{"compound": "Pd₂NiPtGe₄", "space_group": "Pm, no. 6", "system": "under biaxial strain of -2.4% in the (001) plane, other dimensions fixed", "method": "DFT-LDA", "density of states N(E) averaged over approximately EF ± 0.2 eV [states/eV per atom]": 0.309, "strain energy [meV atom⁻¹]": 20.41, "mean in-plane stress (negative in compression) [GPa]": -9.664}
{"compound": "Ga₃ScO₆", "space_group": "R3, no. 146", "method": "DFT (PBE)", "atomic volume [Å^3/atom]": 10.5}
{"compound": "Sr2SnZrO6", "space_group": "I4/m", "method": "DFT (PBEsol)", "ΔEf [eV atom⁻¹]": -2.89}
{"compound": "wurtzite HgSe", "method": "r2SCAN+rVV10", "bulk modulus K [GPa]": 52, "measured": "HgSe (zincblende, F-43m): bulk modulus = 50 GPa"}
{"compound": "Nb₂CO₂", "system": "ultrathin sheet, in-plane strain: -2%, biaxial", "method": "DFT (PBEsol)", "computed band gap [eV]": 0.00}
{"compound": "NbHf₃O₈", "space_group": "C222, no. 21", "method": "DFT (PBEsol)", "a-axis lattice constant [angstrom]": 5.628, "unit cell dimension b [angstrom]": 10.29, "lattice parameter c [angstrom]": 5.622, "mass density [g/cm^3]": 7.717, "avg. NN distance rNN [angstrom]": 2.037, "minimum first-shell coordination distance d_min of Hf [angstrom]": 2.044}
{"compound": "BaCl₂", "space_group": "P6̄2m, no. 189", "method": "r2SCAN meta-GGA", "C33 [GPa]": 53.20, "C44 [GPa]": 17.80}
{"compound": "rutile HfO₂", "space_group": "P4₂/mnm, no. 136", "method": "SCAN", "computed min. direct gap [eV]": 4.436, "measured": "HfO2 (monoclinic, P21/c): smallest direct gap = 5.61 eV (powder, 300 K, diffuse reflectance)"}